Benchmark for Cs2PuCl6 (P-3m1)

Lattice constant a. Calculations give 7.371 Å with PBEsol. Experiment gives 7.44 Å (J1_13 type) and 7.43 Å (K2GeF6 type, powder).

Formation energy. Calculations give -2.258 eV/atom with r²SCAN+U, -2.011 eV/atom with PBEsol, -2.296 eV/atom with r2SCAN, -2.355 eV/atom with r²SCAN+rVV10 and -2.148 eV/atom with PET-OMat-S (machine-learned potential). Experiment gives -466.9 kcal/mol, or -2.25 eV/atom (formation enthalpy, 298 K, solution calorimetry), -1982 kJ/mol, or -2.282 eV/atom (formation enthalpy, 298.15 K, selected value of the NEA critical review) and -1982 kJ/mol, or -2.2824 eV/atom (formation enthalpy, single crystal, 298.15 K).

Lattice constant c. Calculations give 6.029 Å with PBEsol. In the lab it is 6.03 Å (K2GeF6 type, powder) and 6.04 Å (J1_13 type).

Volume. Calculations give 33.13 Å³/atom with r2SCAN, 31.51 Å³/atom with PBEsol, 33.48 Å³/atom with HISS, 35.23 Å³/atom with PET-OMat-S (machine-learned potential), 33.07 Å³/atom with r²SCAN+U, 31.42 Å³/atom with r²SCAN+rVV10 and 34.42 Å³/atom with HSE06. Measurements give 32.26 Å³/atom (diffraction).